Simulation summary

Compound & Symmetry & Case & Method & Remark & Result & experimental value \\
\hline
SeTe5 & C2 & (100) surface, t_film = 11.8 Å & DFT-PBEsol & - & surface formation energy 0.49 J m⁻² & - \\
ThOSe & P4/nmm & - & SevenNet-l3i5 (machine-learned potential) & - & formation energy -2.92 eV per atom & - \\
InGaN2 & P-4m2 & - & PW91 & - & calculated widest DOS gap near the Fermi level E_F 0.209 eV; calculated occupied-unoccupied gap 0.209 eV & In0.5Ga0.5N (alloy, wurtzite, P63mc): band gap = 1.75 eV (film, 295 K, optical absorption) \\
GaInSSe & R3m & point defect Sb_Se, substituted fraction x = 1/7 & DFT (LDA) & - & calculated widest DOS gap near the Fermi level E_F 0.341 eV; calculated occupied-unoccupied gap 0.000 eV & - \\
β-InSe & P6_3/mmc & neutral point defect V_Se, 32-atom simulation cell & r2SCAN+D3(BJ) & - & average outward relaxation of the first-neighbor shell around the defect -0.250 Å; greatest distance moved by any host atom 0.254 Å & - \\
PbZnS2 & Cm & (010) surface, 5.7 Å film & RPBE & doubtful: the cells may differ in a second way, such as a distortion that only some of them made, so their differences needn't come from the stated change & electron affinity 4.14 eV & - \\
C6PbSi5 & Pm & neutral point defect V_C (site 1 of 6), 24-atom simulation cell & DFT-r2SCAN & - & average outward relaxation of the first-neighbor shell around the defect 0.193 Å; greatest distance moved by any host atom 0.563 Å & - \\
GeHfO8Sn2 & Immm & point defect In_Sn, substituted fraction x = 1/4 & DFT-PBEsol & doubtful: it includes the strain energy of another functional's geometry & substitution energy 1.88 eV & - \\
CoNiSi4 & Pmmn & point defect Mn_Co, substituted fraction x = 1/4 & LAK & - & density of electronic states g(E) within roughly 0.4 eV on either side of the Fermi level 0.277 states/eV per atom & - \\
hexagonal B2V & - & point defect Mn_V, substituted fraction x = 1/8 & SevenNet-0 (machine-learned potential) & - & substitution energy 1.26 eV & - \\
GaLiS2 & P3m1 & - & HSEsol & - & calculated widest DOS gap near the Fermi level E_F 1.696 eV; calculated occupied-unoccupied gap 1.696 eV & GaLiS2 (Pna21): optical gap = 4.02 eV (at 80 K, from a Tauc plot of absorption, on a single crystal) \\
HfSSe & - & neutral Hf vacancy in a sheet, 36-atom cell & DFT-HSE06 & - & calculated widest DOS gap near the Fermi level E_F 1.181 eV; calculated occupied-unoccupied gap 0.195 eV & - \\
β-SiZr & - & (110) surface, t_film = 3.5 Å & DFT-PBEsol & - & calculated E_gap 0.00 eV & bulk SiZr (B27, Pnma): band gap = 0 eV (metallic, no gap) \\
ordered Mg0.8Zn0.2O & R-3m & point defect Ga_Zn, substituted fraction x = 1/4 & DFT-PBEsol & - & a-axis length 3.000 Å; length of lattice vector c 36.72 Å; average distance from the impurity site to the 6 nearest atoms 2.139 Å; change in average atomic volume 1.313 % & - \\
HfPtSi & Pnma & point defect Au_Pt, 12.5% Au doping & r2SCAN+D3(BJ)-ATM & - & calculated occupied-unoccupied gap 0.000 eV & - \\
AsB & P-6m2 & free-standing 2D crystal, 2L & rev-vdW-DF2 & doubtful & ionization potential 5.19 eV & - \\
Be3Ni & I4/mmm & (100) surface, 6.3 Å film & DFT-PBEsol & - & surface formation energy 2.57 J m⁻² & - \\
cubic S2Ti & Fd-3m & (001) surface, t_film = 12.0 Å & DFT-PBE & - & calculated E_gap 0.00 eV & bulk S2Ti (P-3m1): band gap = 0.2 eV (approximate, degenerate semiconductor) \\
GeN4Si2 & P1 & neutral point defect V_Si (site 8 of 8), 28-atom simulation cell & DFT-PBE & - & calculated widest DOS gap near the Fermi level E_F 2.460 eV; calculated occupied-unoccupied gap 0.039 eV & - \\
RuNiGe2 & P21 & - & DFT (LDA) & doubtful & density of electronic states g(E) within roughly 0.2 eV on either side of the Fermi level 0.214 states/eV per atom & - \\
TiZrPTe2 & R3m & sheet, 2 layers & PBE+D3(BJ) & - & average nearest-neighbor distance ⟨d_NN⟩ 2.642 Å; thickness excluding van der Waals radii 15.90 Å; mean interlayer d-spacing 9.414 Å & - \\
BaBiBrO2 & I4mm & (100) surface, t_film = 6.1 Å & DFT-HSE06 & - & calculated E_gap 2.49 eV & - \\
CoFe4 & I4/mmm & (001) surface, t_film = 21.1 Å & DFT (LDA) & doubtful: it includes the strain energy of another functional's geometry & surface formation energy 3.39 J m⁻² & - \\
Al2AsGaPSb & P1 & - & DFT-PBEsol & - & GaAl2PAs2–GaAl2PSb2 mixing energy (Cm endmembers as reference) 9.056 meV per atom & - \\